Calculated properties

crystal	symmetry	case	theory	remark	result	expt.
PbCdSn$_{2}$Se$_{4}$	Imma	-	DFT (r2SCAN)	-	unit-cell parameter a 8.452 Å; b lattice parameter 8.482 Å; c-axis lattice parameter 11.97 Å; ρ 6.757 g cm⁻³; mean NN distance 2.961 Å	-
ScNbO$_{4}$	Cmmm	+0.8% uniaxial strain along [100]	DFT (PBEsol)	-	unit-cell parameter a 6.701 Å; b lattice parameter 6.836 Å; c-axis lattice parameter 3.102 Å; ρ 4.718 g cm⁻³; mean NN distance 1.997 Å; shortest O–neighbor distance in the first coordination shell 1.959 Å	-
AgGaS2	R-3m	-	hybrid DFT (HSE06)	-	unit-cell parameter a 3.605 Å; c-axis lattice parameter 21.95 Å; ρ 4.874 g cm⁻³; mean NN distance 2.384 Å; shortest S–neighbor distance in the first coordination shell 2.361 Å; distance from S to its farthest first-shell neighbor 2.452 Å	AgGaS2 (chalcopyrite, I-42d): density = 4.7 g/cm³ (298 K)
pre-perovskite PbTiO$_{3}$	-	-	DFT (r2SCAN)	-	unit-cell parameter a 12.47 Å; c-axis lattice parameter 3.790 Å; ρ 6.834 g cm⁻³; mean NN distance 1.918 Å; shortest Pb–neighbor distance in the first coordination shell 2.234 Å; distance from Pb to its farthest first-shell neighbor 2.589 Å	a = 12.385, c = 3.82 Å (293 K, diffraction); PbTiO3 (P4mm): density = 7.9 g/cm³ (single crystal)
PuAl3	R-3m	+2.4% uniaxial strain along [11-20]	DFT (PBEsol)	not the ground state	unit-cell parameter a 6.054 Å; c-axis lattice parameter 21.16 Å; ρ 7.121 g cm⁻³; mean NN distance 2.883 Å; shortest Pu–neighbor distance in the first coordination shell 2.958 Å; distance from Pu to its farthest first-shell neighbor 3.102 Å	unstrained PuAl3 (hexagonal, P63/mmc): density = 6.894 g/cm³ (form stable below 1188 K, X-ray density)
Ag$_{5}$BiO$_{5}$	C2/m	-	DFT (r2SCAN)	-	unit-cell parameter a 11.44 Å; b lattice parameter 4.404 Å; c-axis lattice parameter 7.113 Å; ρ 8.580 g cm⁻³; mean NN distance 2.201 Å; lattice angle β of the conventional cell 116.5 deg	-
OsGaO$_{4}$	P2$_{1}$/c	-	DFT (r2SCAN)	-	unit-cell parameter a 5.461 Å; b lattice parameter 4.512 Å; c-axis lattice parameter 5.476 Å; ρ 8.581 g cm⁻³; mean NN distance 1.938 Å; lattice angle β of the conventional cell 111.7 deg	-
LaSn$_{2}$BiO$_{6}$	R-3	+0.5% uniaxial strain along [11-20]	DFT (r2SCAN)	-	unit-cell parameter a 6.414 Å; c-axis lattice parameter 14.00 Å; ρ 6.774 g cm⁻³; mean NN distance 2.175 Å; shortest Sn–neighbor distance in the first coordination shell 2.229 Å; distance from Sn to its farthest first-shell neighbor 2.241 Å	-
Pt$_{2}$Pd$_{3}$Cu	P4/mmm	-	DFT (r2SCAN)	-	unit-cell parameter a 2.766 Å; c-axis lattice parameter 11.33 Å; ρ 14.81 g cm⁻³; mean NN distance 2.686 Å; shortest Cu–neighbor distance in the first coordination shell 2.606 Å; distance from Cu to its farthest first-shell neighbor 2.766 Å	-
Mg$_{3}$Y$_{4}$Ag	P4/mmm	-0.5% biaxial strain in the (110) plane	DFT (r2SCAN)	-	unit-cell parameter a 3.751 Å; c-axis lattice parameter 15.01 Å; ρ 4.217 g cm⁻³; mean NN distance 3.218 Å; shortest Ag–neighbor distance in the first coordination shell 3.158 Å; distance from Ag to its farthest first-shell neighbor 3.176 Å	-
In$_{2}$Al$_{4}$As$_{5}$Sb	P3m1	-	DFT (r2SCAN)	-	unit-cell parameter a 4.160 Å; c-axis lattice parameter 20.61 Å; ρ 4.484 g cm⁻³; mean NN distance 2.510 Å	-
LaCuInGa$_{2}$	Imm2	-	DFT (r2SCAN)	-	unit-cell parameter a 4.321 Å; b lattice parameter 4.391 Å; c-axis lattice parameter 10.89 Å; ρ 7.344 g cm⁻³; mean NN distance 2.616 Å	-
MgIrSn$_{2}$	Cmcm	+3% uniaxial strain along [001]	DFT (r2SCAN)	-	unit-cell parameter a 4.042 Å; b lattice parameter 9.781 Å; c-axis lattice parameter 8.361 Å; ρ 9.121 g cm⁻³; mean NN distance 2.756 Å; shortest Ir–neighbor distance in the first coordination shell 2.738 Å	-
U$_{4}$B$_{3}$C$_{5}$	Pmm2	+2.4% uniaxial strain along [100]	DFT (r2SCAN)	-	unit-cell parameter a 3.311 Å; b lattice parameter 3.611 Å; c-axis lattice parameter 11.78 Å; ρ 12.32 g cm⁻³; mean NN distance 1.809 Å; shortest C–neighbor distance in the first coordination shell 1.475 Å	-
Pd$_{3}$Cu$_{3}$Au$_{2}$	Cmmm	-1% biaxial strain in the (001) plane	DFT (r2SCAN)	-	unit-cell parameter a 7.383 Å; b lattice parameter 7.765 Å; c-axis lattice parameter 3.995 Å; ρ 13.11 g cm⁻³; mean NN distance 2.650 Å; shortest Cu–neighbor distance in the first coordination shell 2.619 Å	-
WTiS$_{2}$Se$_{2}$	P-6m2	+2.4% biaxial strain in the (0001) plane	r2SCAN+D3(BJ)	-	unit-cell parameter a 3.395 Å; c-axis lattice parameter 12.35 Å; ρ 6.115 g cm⁻³; mean NN distance 2.502 Å; shortest Ti–neighbor distance in the first coordination shell 2.456 Å; distance from Ti to its farthest first-shell neighbor 2.456 Å	-
Hf$_{2}$ZrSiC$_{4}$	P3m1	P3m1 order with 20% unlike pairs	hybrid DFT (HSE06)	-	unit-cell parameter a 3.507 Å; c-axis lattice parameter 10.96 Å; ρ 7.464 g cm⁻³; mean NN distance 2.052 Å	-
Ga$_{4}$AlAs$_{2}$Sb$_{3}$	Imm2	-2% biaxial strain in the (100) plane	hybrid DFT (HSE06)	-	unit-cell parameter a 4.264 Å; b lattice parameter 20.61 Å; c-axis lattice parameter 5.834 Å; ρ 5.316 g cm⁻³; mean NN distance 2.500 Å; shortest As–neighbor distance in the first coordination shell 2.430 Å	-
TaCo$_{2}$Al$_{5}$	I4/mmm	at 3 GPa	DFT (r2SCAN)	-	unit-cell parameter a 3.870 Å; c-axis lattice parameter 14.13 Å; ρ 6.808 g cm⁻³; mean NN distance 2.461 Å; shortest Ta–neighbor distance in the first coordination shell 2.736 Å; distance from Ta to its farthest first-shell neighbor 2.840 Å	-
MgHg$_{2}$SSe$_{2}$	Cmc2$_{1}$	-	DFT (PBEsol)	-	unit-cell parameter a 12.68 Å; b lattice parameter 7.308 Å; c-axis lattice parameter 6.920 Å; ρ 6.376 g cm⁻³; mean NN distance 2.527 Å	-
SrYMg$_{4}$Pt$_{2}$	Amm2	+2% uniaxial strain along [100]	DFT (r2SCAN)	-	unit-cell parameter a 8.432 Å; b lattice parameter 4.171 Å; c-axis lattice parameter 10.56 Å; ρ 5.935 g cm⁻³; mean NN distance 2.818 Å; shortest Y–neighbor distance in the first coordination shell 2.975 Å	-
Ca$_{4}$Ni$_{4}$Al	C2/m	+1.5% biaxial strain in the (010) plane	DFT (r2SCAN)	-	unit-cell parameter a 10.75 Å; b lattice parameter 4.065 Å; c-axis lattice parameter 9.029 Å; ρ 3.740 g cm⁻³; mean NN distance 2.596 Å; shortest Ni–neighbor distance in the first coordination shell 2.327 Å	-
Hf2CoSi2	C2/m	+1.5% biaxial strain in the (001) plane	DFT (r2SCAN)	-	unit-cell parameter a 9.893 Å; b lattice parameter 3.902 Å; c-axis lattice parameter 9.277 Å; ρ 10.03 g cm⁻³; mean NN distance 2.445 Å; shortest Hf–neighbor distance in the first coordination shell 2.659 Å	-
Ti4Ag3Au5	I4mm	-	DFT (r2SCAN)	-	unit-cell parameter a 4.317 Å; c-axis lattice parameter 22.24 Å; ρ 12.02 g cm⁻³; mean NN distance 2.799 Å	-